First-principles data

Calculations on fluorite-type cobalt disilicide (Fm-3m) with GFN1-xTB (tight binding) yield a lowest optical phonon at the zone centre (negative if imaginary) of 308.6 cm⁻¹.

Calculations on Li2MgIn (Fm-3m) with PBEsol yield a volume of 18.3 Å³ per atom.

Calculations on MnAu (Pm-3m) (under uniaxial strain of -0.5% in the [001] direction) with vdW-DF yield a magnetic moment of 0.00 μB per atom.

With PBE, we obtain for Sn2Ge3Si3 (R3m) a volume of 25.8 Å³ per atom.

With PET-OMat-S (machine-learned potential), we obtain for BaIn2Al2 (Imm2) a formation energy of -0.28 eV per atom.

With PBEsol, we obtain for Sr2GaNbN4 (P4mm) (lattice parameters set to Sr2GaVN4 values) a mean distance to the nearest neighbour of 2.031 Å and a mean distance from the Nb site to its first shell of neighbours of 1.849 Å.

With WC, we obtain for Pt2ReGa (Fm-3m) (lattice parameters set to Pt2MnGa values) a density of states within about 0.2 eV of the Fermi level of 1.089 states/eV per atom, a mean Fermi velocity of 3.012 10⁵ m/s and a largest spin moment on one atom of 0.000 μB.

Calculations on MnAuAl4 (I422) (under uniaxial strain of +1.5% in the [001] direction) with PBE yield a lattice constant a of 6.140 Å, a lattice constant c of 5.242 Å, a density of 6.047 g/cm³, a mean distance to the nearest neighbour of 2.632 Å, a shortest distance from Mn to its first shell of neighbours of 2.621 Å and a longest distance from Mn to its first shell of neighbours of 2.638 Å.

Calculations on PtNiS2 (Pmmm) (+3% biaxial strain in (001), no Poisson relaxation) with PBEsol yield a mean distance to the nearest neighbour of 2.241 Å, a shortest distance from Ni to its first shell of neighbours of 2.204 Å and a longest distance from Ni to its first shell of neighbours of 2.204 Å.

Calculations on ε-tungsten semicarbide ((0001)-plane biaxial strain: -1.5%) with r²SCAN yield a lattice constant a of 5.156 Å, a lattice constant c of 4.824 Å, a density of 17.03 g/cm³, a mean distance to the nearest neighbour of 2.091 Å, a shortest distance from W to its first shell of neighbours of 2.085 Å and a longest distance from W to its first shell of neighbours of 2.110 Å. Experimentally, unstrained W2C (hexagonal) has a density of 17.13 g/cm³. Experimentally, unstrained W2C (ε-Fe2N type, P-31m) has a = 5.184, c = 4.721 Å (powder, quenched from 2370-2670 K, neutron diffraction).

Calculations on CaAu5 (P6/mmm) with PBEsol yield a density of 14.13 g/cm³, a mean distance to the nearest neighbour of 2.834 Å, a lattice constant a of 5.489 Å, a lattice constant c of 4.617 Å and a mean distance from the Ca site to its 18 nearest neighbours of 3.447 Å.

With PBEsol, we obtain for Ti6BC3 (Amm2) (lattice parameters set to Mo6BC3 values) a computed band gap of 0.00 eV.

Calculations on Y3ScIn4Ga4N12 (P3m1) (lattice parameters set to Y3ScIn4Al4N12 values) with HSE06 yield a computed band gap of 2.64 eV.

With PBEsol, we obtain for arsenopyrite (iron sulfarsenide) ((001)-plane biaxial strain: -1.5%) an electron effective mass of 2.29 electron masses.

With PET-MAD-S 1.6+D3(BJ) (machine-learned potential), we obtain for MgZn4S3Se2 (R3m) ((0001)-plane biaxial strain: -0.8%) a volume of 20.9 Å³ per atom.

Calculations on PtPd3GeSi3 (Pm) with PBE yield a mean distance from the Pd site to its 10 nearest neighbours of 2.710 Å.

With PET-OMAD-S (machine-learned potential), we obtain for NbTi3Si4 (Pmmm) (remark: without LO-TO splitting) a highest zone-center phonon of 389 cm⁻¹.

Calculations on CsLiZnF4 (P4/mmm) (at 2 GPa) with r²SCAN yield a hole mass (harmonic mean over directions) of 1.593 m_e.

Calculations on ZrNbCN (P4/mmm) with PBEsol yield a lattice constant a of 3.206 Å, a lattice constant c of 4.478 Å, a density of 7.584 g/cm³, a mean distance to the nearest neighbour of 2.239 Å, a shortest distance from Nb to its first shell of neighbours of 2.239 Å and a longest distance from Nb to its first shell of neighbours of 2.267 Å.

With MACE-MPA-0 (machine-learned potential), we obtain for Ag2InAl3 (Fmm2) a volume of 19.2 Å³ per atom.

Calculations on AlB2N3 (P63mc) ((0001)-plane biaxial strain: -0.5%) with HSE06@PBE yield a computed smallest direct gap of 6.461 eV.

With PET-OMat-S (machine-learned potential), we obtain for a two-dimensional (2D) nanosheet of SnS (tin(II) sulfide) (in-plane εxx = εyy = +0.75%) an energy relative to the unstrained cell of 0.682 meV/atom and a mean in-plane stress, positive in tension of 0.325 N/m.

Calculations on Co (Fm-3m) (-2.4% biaxial strain in the (001) plane) with PBE yield a density of states within about 0.2 eV of the Fermi level of 1.177 states/eV per atom, a mean Fermi velocity of 3.684 10⁵ m/s, a spin polarisation near the Fermi level of -73.75 %, a largest spin moment on one atom of 1.724 μB, an energy relative to the unstrained cell of 12.23 meV/atom and a mean in-plane stress, positive in tension of -7.440 GPa. Experiment gives Co (cubic close-packed (fcc), nanocrystalline, Fm-3m) an ordered moment of 1.8 μB (film, 21.6 nm, for Co, 300 K, SQUID magnetometry).

With LDA, we obtain for Zn8Se7Te (R3m) an electron effective mass of 0.09 electron masses.